Benchmark for C7NBrF4 (Pna21)

Volume
- calculated, r2SCAN+D3(BJ)+SOC: 13.88 Å³/atom
- calculated, LDA: 12.77 Å³/atom
- calculated, PET-OMAD-S+D3(BJ) (machine-learned potential): 13.95 Å³/atom
- calculated, rVV10: 13.73 Å³/atom
- calculated, r2SCAN+D3(BJ): 13.88 Å³/atom
- calculated, HSE06+D3: 14.6 Å³/atom
- calculated, r2SCAN+rVV10: 13.52 Å³/atom
- lab: 14.34 Å³/atom (180 K, diffraction)